First-principles data

crystal	space group	case	theory	remark	result	experiment
Ir₄YSr	F4̄3m, cubic	-	PET-MAD-S 1.6 (machine-learned potential)	-	Hill-averaged shear modulus G_H 54.94 GPa; Hill-averaged Young's modulus 148.6 GPa; stiffness matrix element C11 222.6 GPa; stiffness matrix element C12 140.0 GPa; stiffness matrix element C44 66.50 GPa; polycrystalline Poisson's ratio ν (Hill average) 0.352	-
KTlBa2Br6	R3	-	rev-vdW-DF2	-	theoretical smallest valence-to-conduction band gap at the same k-point 4.036 eV	-
Hg2ZnSSe2	Imm2	-	MACE-MPA-0 (machine-learned potential)	-	frequency of the lowest Γ-point optical mode (negative values denote imaginary frequencies) 27.20 1/cm	-
hcp nickel	P6₃/mmc, hexagonal	+4.5% shear strain between [1-100] and [11-20]	DFT (r2SCAN)	-	D(E) averaged from about 0.2 eV below to about 0.2 eV above E_F 1.519 states/eV per atom; Fermi velocity averaged over the Fermi surface 2.552 10⁵ m/s; spin polarization near E_F -81.05 %; max. atomic spin moment m_s 0.737 Bohr magnetons; E(ε) − E(0) 7.990 meV per atom; shear stress τ 5.386 GPa	unstrained Ni (Fm-3m): ordered moment = 0.6 μB (for Ni, reduced to saturation at 0 K)
Zr₂Se	P6₃/mmc, hexagonal	+1.5% biaxial strain in the (11-20) plane, other dimensions held	TPSS	-	D(E) averaged from about 0.2 eV below to about 0.2 eV above E_F 0.552 states/eV per atom	-
RbY2InS4	P-6m2	-1% biaxial strain in the (11-20) plane	HSE06+BSE	-	index of refraction n at a wavelength of 589 nm accounting for electron-hole attraction 2.813	-
Th₂P₂Se	P3̄m1, trigonal	-	LDA+SOC	-	mean atomic volume 25 Å^3/atom	-
La2GaTe	Cmcm	-	DFT (r2SCAN)	-	frequency of the lowest Γ-point optical mode (negative values denote imaginary frequencies) 38.87 1/cm	-
VZr₂N	Immm, orthorhombic	-	DFT-PBEsol	-	formation enthalpy -0.9 eV/atom	-
Ta8SiGe3	P422	-	hybrid DFT (HSE06)	-	bulk modulus 223 GPa	-
MoNbTi₂N₄	P6̄m2, hexagonal	-	DFT (r2SCAN)	-	D(E) averaged from about 0.2 eV below to about 0.2 eV above E_F 0.611 states/eV per atom	-
SnZn₂SiAs₄	I4̄2m, tetragonal	-	r2SCAN+SOC	doubtful	electron band mass 0.15 mₑ	-